First-principles data

As measured, Ni (Fm-3m) has a density of 8.9 g/cm³ (fcc, 298 K). With GGA-PBEsol, we obtain for Ni (remark: doubtful) a ρ of 9.382 g/cm³. In the lab, CrB2 (P6/mmm) shows a volume of 7.82 Å³/atom (diffraction). Calculations on AlB2-type CrB2 (P6/mmm) with BLYP (remark: not the ground state; doubtful) yield a mean atomic volume of 8.0 Å3/atom. Calculations on Cd2SeTe (R3m) (at 3 GPa) with Stillinger-Weber (force field) yield a mean atomic volume of 29.0 Å3/atom. In the lab, Si3N4 (amorphous) shows an electron mass of 0.5 m_e (film, approximate value). With GGA-PBE, we obtain for willemite-II Si$_3$N$_4$ (I$\bar{4}$3d) (+1.2% axial strain in the [111] direction) (remark: doubtful) a conduction-band effective mass of 0.78 m₀. In experiments on YFe2 (phase not stated), the saturation moment per atom is 0.933 μB (4.2 K, crystalline compound). Calculations on YFe2 (P63/mmc) with GGA-PBEsol (remark: doubtful) yield a net magnetic moment μ of 0.93 Bohr magnetons per atom. With PBE+U, we obtain for RbZnCoF$_6$ (Imma) a maximum spin magnetic moment on a single atom of 3.250 Bohr magnetons. As measured, unstrained Al2O3 (C2/m) has a volume of 9.37 Å³/atom (diffraction). With rigid-ion Morse (force field), we obtain for theta-Al$_2$O$_3$ (+1.5% axial strain in the [010] direction) a mean atomic volume of 9.0 Å3/atom. With PET-OMat-S (machine-learned potential), we obtain for SnGe3 (P-3m1) (-0.8% biaxial strain in the (0001) plane) a frequency of the lowest Γ-point optical mode (negative values denote imaginary frequencies) of 34.63 cm^-1. Calculations on ScGe$_2$GaTe$_5$ (P3m1) with GGA-PBE yield an average DOS within approximately ±0.2 eV of the Fermi level of 0.397 states/eV per atom. Calculations on BiAlPAs (Pmm2) (at 1 gigapascals) with revTPSS yield an average band velocity magnitude at E$_F$ of 5.736 10⁵ m/s. With r2SCAN+rVV10, we obtain for NiNbS$_4$ (P$\bar{6}$m2) an average DOS within approximately ±0.2 eV of the Fermi level of 0.501 states/eV per atom. Calculations on Li$_2$Pb (Fm$\bar{3}$m) with PET-MAD-S 1.6 (machine-learned potential) yield a mean atomic volume of 23.8 Å3/atom. When unstrained SrPt2As2 (CaBe2Ge2 type, P4/nmm) is measured, the band gap is 0 eV (a metal, no gap). With GGA-PBEsol, we obtain for CaBe2Ge2-type SrPt$_2$As$_2$ (-1.5% axial strain in the [100] direction) a calculated band-gap energy of 0.00 eV. With r²SCAN, we obtain for Pb$_3$Si$_5$ (Pmm2) (-1% (001) biaxial strain) an average DOS within approximately ±0.2 eV of the Fermi level of 0.220 states/eV per atom and a half-trace of the in-plane stress tensor (compression negative) of -0.786 GPa. Calculations on Ni8Ge3Si5 (Cm) (-2.4% uniaxial strain along [010]) with LDA yield an average DOS within approximately ±0.4 eV of the Fermi level of 0.297 states/eV per atom. With WC, we obtain for a sheet of ZrSe2 a calculated band-gap energy of 0.34 eV.